Computed values

r²SCAN predicts that SnP2O6 in C2221, orthorhombic has a calculated least direct gap of 4.33 eV and a calculated band gap with spin-orbit coupling of 4.31 eV.
HSE06 gives NaZn4AsP2 in R-3m, rhombohedral a calculated least direct gap of 1.53 eV and a calculated band gap with spin-orbit coupling of 1.02 eV.
HSE06 predicts that NiGeTeO6 in P-31c, trigonal has a calculated least direct gap of 4.47 eV and a calculated band gap with spin-orbit coupling of 4.05 eV.
r²SCAN gives Li2GdHoF8 in I-4 (remark: 4f levels left out) a calculated least direct gap of 6.94 eV.
HSE06 gives Ti2PS10 in P21212, orthorhombic a calculated least direct gap of 1.78 eV and a calculated band gap with spin-orbit coupling of 1.72 eV.
HSE06 predicts that KBe2(BO3)F2 in R-3c, rhombohedral has a calculated least direct gap of 8.13 eV and a calculated band gap with spin-orbit coupling of 8.12 eV. As measured, KBe2(BO3)F2 (R32) has an optical gap of 8.43 eV (UV absorption edge).
HSE06 gives OsO2F3 in Pc, monoclinic a calculated least direct gap of 2.35 eV, a calculated band gap with spin-orbit coupling of 2.35 eV and a calculated least direct gap with spin-orbit coupling of 2.35 eV.
r²SCAN predicts that Na3ScU2N6 in C2/m, monoclinic has a calculated least direct gap of 1.52 eV and a calculated band gap with spin-orbit coupling of 1.17 eV.
HSE06 predicts that NaCrV2O7 in C2, monoclinic has a calculated least direct gap of 3.52 eV.
HSE06 gives CaMgS2 in Cmcm a calculated least direct gap of 4.07 eV and a calculated band gap with spin-orbit coupling of 4.00 eV.
HSE06 predicts that Tl2SrP2O6 in C2/m, monoclinic has a calculated least direct gap of 4.75 eV, a calculated band gap with spin-orbit coupling of 4.30 eV and a calculated least direct gap with spin-orbit coupling of 4.49 eV.
r²SCAN predicts that elpasolite-type K2NaGaF6 in Fm-3m has a calculated least direct gap of 7.32 eV.
HSE06 gives CaCu3(P2O7)2 in P21/c, monoclinic a calculated least direct gap of 3.92 eV.
HSE06 predicts that Ba4H4ICl3 in P4mm, tetragonal has a calculated least direct gap of 4.14 eV, a calculated band gap with spin-orbit coupling of 4.10 eV and a calculated least direct gap with spin-orbit coupling of 4.10 eV.
r2SCAN+rVV10 gives C12H7CuF5N in P-1, triclinic a calculated least direct gap of 2.16 eV.
HSE06 predicts that Sr2Ag2NpS5 in C2/m, monoclinic has a calculated least direct gap of 2.09 eV.
HSE06 predicts that CaLa2HfO6 in P21/c, monoclinic has a calculated least direct gap of 6.43 eV, a calculated band gap with spin-orbit coupling of 6.36 eV and a calculated least direct gap with spin-orbit coupling of 6.42 eV.
HSE06 gives Hg2Zn2OF6 in Fd-3m, cubic a calculated least direct gap of 2.57 eV, a calculated band gap with spin-orbit coupling of 2.34 eV and a calculated least direct gap with spin-orbit coupling of 2.34 eV.
r2SCAN+rVV10 predicts that C14H13AgF6N5P in P-1 has a calculated least direct gap of 2.12 eV.
HSE06 gives CsNiPdF5 in Imma, orthorhombic a calculated least direct gap of 2.98 eV.
HSE06 predicts that K3BS3 in P21/c, monoclinic has a calculated least direct gap of 3.80 eV and a calculated band gap with spin-orbit coupling of 3.73 eV.
HSE06 predicts that Cs2Tl3F5 in C2/m has a calculated least direct gap of 3.52 eV, a calculated band gap with spin-orbit coupling of 3.37 eV and a calculated least direct gap with spin-orbit coupling of 3.37 eV.
r²SCAN gives Cs2BiWO4(PO4) in Ibca a calculated least direct gap of 4.58 eV and a calculated band gap with spin-orbit coupling of 3.85 eV.
HSE06 predicts that tetragonal Cu2CdGeSe4 has a calculated least direct gap of 0.85 eV, a calculated band gap with spin-orbit coupling of 0.78 eV and a calculated least direct gap with spin-orbit coupling of 0.78 eV. Experiment gives it a band gap of 1.2 eV (α, stannite type) and a band gap of 1.2 eV (tetragonal stannite, single crystal, 300 K, optical absorption).
HSE06 gives Li6Zr6HCl18 in P1 a calculated least direct gap of 1.06 eV.
r²SCAN predicts that Y2Ag3SbSe6 in C2/m, monoclinic has a calculated least direct gap of 1.26 eV and a calculated band gap with spin-orbit coupling of 0.83 eV.
r²SCAN predicts that NaVP2S6 in Fdd2, orthorhombic has a calculated least direct gap of 0.77 eV.
HSE06 predicts that Na2UPu2S6 in C2/m has a calculated least direct gap of 2.35 eV.
HSE06 gives YAgTeS in R-3m, rhombohedral a calculated least direct gap of 2.73 eV, a calculated band gap with spin-orbit coupling of 2.00 eV and a calculated least direct gap with spin-orbit coupling of 2.52 eV.
HSE06 predicts that Ca2HfH8 in Imm2, orthorhombic has a calculated least direct gap of 3.51 eV, a calculated band gap with spin-orbit coupling of 3.32 eV and a calculated least direct gap with spin-orbit coupling of 3.50 eV.
HSE06 predicts that Ag3SbF12 in P-1, triclinic has a calculated least direct gap of 1.80 eV and a calculated band gap with spin-orbit coupling of 1.57 eV.
HSE06 predicts that FrAuUTe3 in Cmcm, orthorhombic has a calculated least direct gap of 1.49 eV.